Simulation summary

Calculations on GdErV2O8 (space group No. 119) with PET-OMat-S (machine-learned potential) yield a volume per atom of 13.8 Å³ per atom.
With MACE-MPA-0+D3(BJ) (machine-learned potential), we obtain for a neutral Sn-on-Si antisite defect (Sn_Si) in SnSiO4 (space group No. 65) (in-plane biaxial strain of +0.8%, (001)-oriented ({001} in the tetragonal setting), supercell size 24 atoms, elemental reference states) a formation energy of 3.15 eV.
Calculations on the Li2Mg4CoAu(11-20) surface (space group No. 166) (4.5 Å thin film) with PBEsol yield a surface energy per unit area of 0.91 J m-2.
Calculations on the TaReSi4(100) surface (space group No. 12) (7.9 Å thin film) with PBE yield an electronic DOS in a window of about ±0.2 eV centered on the Fermi energy of 0.573 states/eV per atom.
With r2SCAN+rVV10, we obtain for an In dopant on a W site (In_W) in NbWS2Te2 (space group No. 187) (substituted fraction x = 1/4) an energy of substitution of 2.88 eV.
With PBEsol, we obtain for a neutral vacancy on the Be sublattice (V_Be) in alpha-BeO (cell size N_atoms = 36) a calculated maximum gap around the Fermi energy of 7.029 eV and a calculated E_LUMO − E_HOMO of 0.000 eV. Experimentally, undoped BeO (wurtzite, P63mc) has a band gap of 10.6 eV.
With r²SCAN, we obtain for Mg2Pr (space group No. 141) a volume per atom of 28.5 Å³ per atom. Measurements on Mg2Pr (Fd-3m) find a volume of 27.33 Å³/atom (diffraction).
With LDA, we obtain for a neutral vacancy on the Li sublattice (V_Li) (next to 8 Li) in Li3Ag (space group No. 225) (cell size N_atoms = 32) an average nearest-neighbor outward relaxation at the defect site of -0.194 Å and a displacement d_max of the most displaced host atom of 0.194 Å.
Calculations on wurtzite BP with SevenNet-0+D3(BJ) (machine-learned potential) yield a volume per atom of 11.4 Å³ per atom. As measured, BP (F-43m) has a volume of 11.77 Å³/atom (diffraction).
Calculations on the CaLa5(010) surface (space group No. 12) (5.6 Å thin film) with PBE yield an electronic DOS in a window of about ±0.2 eV centered on the Fermi energy of 2.169 states/eV per atom.
Calculations on the In2AsSb(100) surface (space group No. 31) (4.5 Å thin film) with PBE yield a mean NN distance of 2.682 Å, a slab thickness between the outermost nuclei of 3.107 Å and a shortest interatomic distance d_min of 2.625 Å.
With PBE, we obtain for the (110) surface of SnPbS2 (space group P4/mmm) (5.8 Å film) an electron affinity (EA) of 2.84 eV.
With HSE06@PBE, we obtain for a neutral Al-on-Sb antisite defect (Al_Sb) in Al3As2Sb (space group No. 8) (cell size N_atoms = 30) (remark: doubtful) a calculated maximum gap around the Fermi energy of 0.688 eV.
Calculations on Ag6GaSn (space group No. 187) with PET-OMat-S (machine-learned potential) yield an incompressibility of 74 GPa.
Calculations on a neutral In vacancy (site 1 of 2) in InAl2N3 (space group Cm) (36-atom cell, from the pure elements) with PBE+D3 (remark: doubtful: it includes the strain energy of another functional's geometry) yield a formation energy of 6.38 eV.
Calculations on S substituting for P in zinc-blende GaP (space group F-43m) (1 in 16) with BLYP (remark: doubtful: it includes the strain energy of another functional's geometry) yield an energy of substitution of 0.72 eV.
Calculations on a Ga dopant on a Si site (Ga_Si) (site 4 of 4) in TaSi4C5 (space group No. 156) (substituted fraction x = 1/28) with PBE yield a unit-cell edge length a of 3.162 Å, a lattice parameter c of 13.12 Å, an average bond length at the dopant site (4 nearest neighbors) of 2.047 Å and an atomic volume change ΔΩ/Ω_0 of 0.497 %.
With PBE, we obtain for Pt3Bi2S2 (space group No. 199) a unit-cell edge length a of 8.561 Å. When Pt3Bi2S2 (I213) is measured, a = 8.411 Å (diffraction).
Calculations on a sheet of WMoTe4 with optB88-vdW (remark: doubtful: it includes the strain energy of another functional's geometry) yield an E_f of -0.07 eV per atom.
With PET-OMAD-S (machine-learned potential), we obtain for the (10-10) surface of dhcp K (space group P63/mmc) (12.2 Å film) a surface energy per unit area of 0.07 J m-2. Measurements on K (bcc, Im-3m) find a mean surface energy of 0.149 J/m².
Calculations on a N dopant on an O site (N_O) (site 3 of 5) in NbVO5 (space group No. 9) (5% N doping) with r²SCAN yield a net spin magnetic moment per cell of 1 μ_B and a largest atomic spin magnetic moment of 0.578 μ_B.
With PBEsol, we obtain for a neutral As-on-Ge antisite in chalcopyrite CdGeAs2 (space group I-42d) (32-atom cell, from the pure elements) a formation energy of 0.98 eV.
Calculations on Pb2SeS (space group No. 123) with PBEsol yield a largest normal-mode wavenumber at the simulation cell's Brillouin-zone center of 101.8 cm⁻¹ and a mixing energy relative to PbS and PbSe in the Fm-3m structure of 12.96 meV atom⁻¹.
With HSE06, we obtain for a (110) surface slab of InAs (with a thickness of about 11 Å) an electron affinity (EA) of 3.93 eV.
Calculations on a neutral Te-on-Mo antisite defect (Te_Mo) in WMoS2Te2 (space group No. 187) (24-atom supercell, referenced to the pure elements) with SevenNet-0 (machine-learned potential) (remark: doubtful: it includes the strain energy of another functional's geometry) yield a formation energy of 2.50 eV.
With WC, we obtain for the NiCu2(001) surface (space group No. 71) (11.2 Å thin film) (remark: doubtful) an electronic DOS in a window of about ±0.2 eV centered on the Fermi energy of 0.662 states/eV per atom.
Calculations on BaSrBiNbO6 (space group No. 82) with PBEsol yield an E_f of -2.58 eV per atom.
Calculations on the (010) surface of AgCuO2 (space group C2/m) (8.5 Å film) with PBE yield an electronic DOS in a window of about ±0.2 eV centered on the Fermi energy of 0.659 states/eV per atom.
With vdW-DF-cx, we obtain for the TiZrO4(100) surface (space group No. 113) (9.5 Å thin film) an electron affinity (EA) of 4.39 eV.
With rev-vdW-DF2, we obtain for an ultrathin sheet of CoCl2 (space group No. 164) (1L) an ionisation energy of 6.38 eV.
Calculations on a neutral vacancy on the In sublattice (V_In) in Sn3In (space group No. 221) (32-atom supercell, In-rich conditions) with PBE (remark: doubtful) yield a formation energy of 0.28 eV.
With PBEsol, we obtain for a Hg dopant on a Ga site (Hg_Ga) (site 2 of 4) in InGa4AlSb6 (space group No. 156) (substituted fraction x = 1/12) (remark: doubtful) a net spin magnetic moment per cell of 0.001 μ_B and a largest atomic spin magnetic moment of 0.000 μ_B.